When tantalum [Im-3m, #229] (-1% uniaxial strain along [001]) is calculated with EAM (force field), the atomic volume is 18.0 A^3/atom. When unstrained Ta (Im-3m) is measured, the volume is 18.01 Å³/atom (diffraction).

When Y2Pt3Si [R-3m, #166] is calculated with OFR2, the atomic volume is 17.7 A^3/atom.

When PdIrGe [P63mc] is calculated with HISS, the atomic volume is 14.8 A^3/atom.

We ran PBEsol on Tl2Se5 [I4/m] (remark: doubtful) and found that its static dielectric constant ε0 is 32.0.

We ran rVV10 on Bi2STeCl2 [P3m1, #156] and found that its calculated energy gap is 0.93 eV.

We ran LDA (VWN) on YCu5Te [P4/mmm, #123] and found that its N(E) within ~0.2 eV of EF is 0.469 states/eV per atom.

When Sr3PtO4 [I4/mmm, #139] is calculated with PBEsol, the formation energy from the elements is -2.21 eV per atom.

We ran r²SCAN on BeCd2S3 [I-4m2, #119] and found that its atomic volume is 21.3 A^3/atom.

When CaTe3 [Aea2, #41] is calculated with r2SCAN+D3(BJ) (remark: doubtful: it includes the strain energy of another functional's geometry), the formation energy from the elements is -0.80 eV per atom.

When In2Bi3SbTe2 [P1, #1] is calculated with PBEsol, the atomic volume is 31.4 A^3/atom.

When AgNCO [P2_1/m, #11] (-1% biaxial strain in the (001) plane) is calculated with LDA, the lowest zone-center optical phonon frequency (negative if imaginary) is 30.10 cm^-1.

We ran optB88-vdW on Ti2SSeTe2 [Pm, #6] and found that its atomic volume is 24.8 A^3/atom.

When GeSi3 [R-3, #148] is calculated with optB86b-vdW, the N(E) within ~0.2 eV of EF is 0.102 states/eV per atom.

We ran r2SCAN+D3(BJ)-ATM on Ba3Ta2O8 [R-3m, #166] (remark: doubtful) and found that its harmonic mean of the directional hole effective masses is 4.791 m₀.

We ran r²SCAN on TaNb2Al9 [Fmmm, #69] and found that its atomic volume is 15.7 A^3/atom.

When α-PbO2-type magnesium hydride (started as Pca21) is calculated with PBEsol, the atomic volume is 9.8 A^3/atom. When MgH2 (P42/mnm) is measured, the volume is 10.27 Å³/atom (diffraction).

We ran PBEsol on LaNi4Ge [Cmmm] and found that its lowest zone-center optical phonon frequency (negative if imaginary) is 96.82 cm^-1, its λ is 0.370 and its electron mean free path at 300 K is 4.620 nm.

We ran PET-OMat-S (machine-learned potential) on Ti2PdRhZn2In2 [P-4m2, #115] and found that its formation energy from the elements is -0.36 eV per atom.

We ran HSE06 on Cu2ZnSiS2Se2 [Fmm2, #42] (-3% biaxial strain in the (001) plane) and found that its calculated direct band gap is 2.143 eV, its E_strain is 11.26 meV atom⁻¹ and its direction-averaged in-plane stress σip (positive for tension) is -3.123 GPa.

We ran rev-vdW-DF2 on Ca3GeS4 [Pmm2] and found that its atomic volume is 22.4 A^3/atom.

We ran HISS on Ti4TaPd3 [P4/mmm, #123] and found that its N(E) within ~0.2 eV of EF is 0.751 states/eV per atom.

When YCu2Al3 [P6/mmm, #191] is calculated with MACE-MPA-0 (machine-learned potential) (remark: without LO-TO splitting), the maximum zone-center phonon frequency (no LO-TO splitting) is 415 cm^-1.

We ran MACE-MPA-0 (machine-learned potential) on In4Al2P3Sb3 [P3m1, #156] (+1.6% uniaxial strain along [11-20]) and found that its E_strain is 1.413 meV atom⁻¹ and its uniaxial stress σ (positive in tension) is 0.970 GPa.

When TeSe3O12 [P2, #3] (+4.5% shear strain between [001] and [010]) is calculated with HSE06, the calculated direct band gap is 2.805 eV.